Formula & Space group & System & Functional & Remark & Volume [Å³ per atom] & lab value \\
\hline
PdTa & P4/nmm & - & vdW-DF3-opt1 & - & 16 & - \\
Al$_{3}$Co$_{2}$W$_{3}$ & P-62m & - & DFT-HSE06 & - & 14 & - \\
SnSO$_{3}$ & P2$_{1}$/m & - & SevenNet-0 (machine-learned potential) & - & 16 & - \\
Sc$_{2}$Sr$_{2}$O$_{5}$ & Pbam & pressurized to 6 GPa & DFT-PBEsol & - & 13 & - \\
K$_{2}$H$_{4}$FeS$_{2}$O$_{10}$ & P-1 & - & DFT-PBEsol & - & 12 & - \\
PdFe2Te4 & C2/m & spins parallel & DFT-PBEsol & - & 21 & - \\
Nb$_{2}$Ni$_{2}$Si$_{3}$Ge & P4mm & - & AM05 & - & 13 & - \\
GeBiTe$_{3}$ & R-3 & - & rev-vdW-DF2 & - & 34 & - \\
LaCoSi2 & Cmcm & - & DFT-PBEsol & - & 17 & - \\
Ti$_{2}$Zr$_{2}$C$_{3}$N & R-3m & - & DFT-r2SCAN & - & 11 & - \\
Mg3RuPd2InGa2 & Amm2 & - & DFT-r2SCAN & - & 17 & - \\
Zn$_{4}$RhIrCa$_{2}$ & Amm2 & - & DFT-PBEsol & - & 18 & - \\
MgPd3 & P63/mmc & - & DFT-r2SCAN & - & 15 & - \\
Ga2SSeTe & #8 & - & DFT-HSE06 & - & 27 & - \\
Ga$_{3}$B$_{5}$N$_{6}$Sb$_{2}$ & Pm & pressurized to 5 GPa & DFT-PBEsol & - & 12 & - \\
Pt$_{2}$Ta$_{3}$ & I4/mmm & - & TM & - & 17 & - \\
InFe$_{2}$Si & P4/mmm & - & DFT-PBEsol & - & 13 & - \\
Y$_{2}$AsSb & P3m1 & pressurized to 3 GPa & DFT-PBEsol & - & 26 & - \\
stannite CdCu$_{2}$GeSe$_{4}$ & - & ε$_{biax}$ = +2% in the (001) plane & PBEsol+D3(BJ) & - & 22 & - \\
Pt$_{2}$Sn$_{3}$S$_{7}$Se$_{3}$ & P3m1 & - & rev-vdW-DF2 & - & 22 & - \\
CsTlLi2Br4 & I-42m & - & PET-OMat-S (machine-learned potential) & - & 36 & - \\
SnNbS$_{2}$Se$_{2}$ & P-3m1 & ε$_{biax}$ = +0.5% in the (0001) plane & r²SCAN+D3(BJ) & - & 23 & - \\
RbKH2S2O6 & P1 & -1.5% uniaxial strain along [001] & DFT-PBEsol & - & 14 & - \\
Fe$_{2}$HfB$_{2}$ & I4/mmm & ε$_{biax}$ = +0.75% in the (001) plane & DFT-PBEsol & - & 10 & - \\
Fe$_{2}$SrBa$_{3}$Se$_{9}$ & P3m1 & pressurized to 1.5 GPa & DFT-PBEsol & not the ground state & 27 & - \\
WCl$_{6}$ & R-3 & pressurized to 3 GPa & r²SCAN+D3(BJ) & - & 22 & WCl6 (R-3) at ambient pressure: volume = 25.50 Å³/atom (diffraction) \\
GeF$_{4}$ & C2/c & - & PET-MAD-S 1.6+D3(BJ) (machine-learned potential) & - & 14 & GeF4 (I-43m): volume = 16.50 Å³/atom (diffraction) \\
Nb6Mo5Co & Immm & - & DFT-r2SCAN & - & 16 & - \\
C$_{6}$Al$_{2}$Cl$_{10}$N$_{2}$S$_{4}$ & P-1 & pressurized to 0.5 GPa & r²SCAN+D3(BJ) & - & 21 & C6Al2Cl10N2S4 (P-1) at ambient pressure: volume = 22.63 Å³/atom (293 K, diffraction) \\
AgAuSc & I4mm & - & DFT (LDA) & - & 17 & - \\
Pd$_{2}$BaO$_{3}$ & Cmmm & - & DFT-PBEsol & - & 16 & - \\
C$_{4}$H$_{5}$F$_{3}$O$_{3}$ & P-1 & pressurized to 6 GPa & PET-OMat-S+D3(BJ) (machine-learned potential) & - & 8 & C4H5F3O3 (P-1) at ambient pressure: volume = 9.98 Å³/atom (100 K, diffraction) \\